DFT results

- langbeinite-type thallium cadmium sulfate: rVV10 polycrystalline shear modulus G 20.3 GPa, tensile modulus (isotropic) 51.4 GPa, ν_iso 0.268, single-crystal elastic constant C11 66.4 GPa, single-crystal elastic constant C12 22.2 GPa, single-crystal elastic constant C13 22.2 GPa; vs measured: C11 = 78 GPa (I (cubic), single crystal, Brillouin scattering), C12 = 30.6 GPa (I (cubic), single crystal, Brillouin scattering)
- GdIn3 (Pm-3m): PBE+D3 (remark: in its own antiferromagnetic order) total magnetic moment per atom 0.0 μ_B/atom
- corundum-type chromia: LDA theoretical direct band gap 0.89 eV; vs measured: Cr2O3 (corundum, R-3c): smallest direct gap = 3.2 eV (film, 300 K, UV-Vis-IR absorption)
- NiSO4 (nickel sulfate) (Cmcm): RPBE (remark: in its own antiferromagnetic order) total magnetic moment per atom 0.0 μ_B/atom
- ZnTe (zinc telluride), on the r2SCAN+rVV10 structure: r²SCAN+rVV10 with independent particles and HSE06's gap electronic dielectric constant 7.44; vs measured: electronic permittivity = 7.3 (optical dielectric constant)
- Pb4Ga4GeS12 (P-421c): PBE volume 25 A^3/atom; vs measured: volume = 23.43 Å³/atom (293 K, diffraction)
- La2O2Te (lanthanum oxytelluride) (I4/mmm), on the r2SCAN structure: PBEsol with ACBN0's U's theoretical band gap Eg 2.5 eV
- chalcopyrite magnesium silicon phosphide: revPBE+D3 unit-cell parameter a 5.719 Å, length of lattice vector c 9.769 Å; vs measured: a = 5.721 Å (chalcopyrite, 298 K)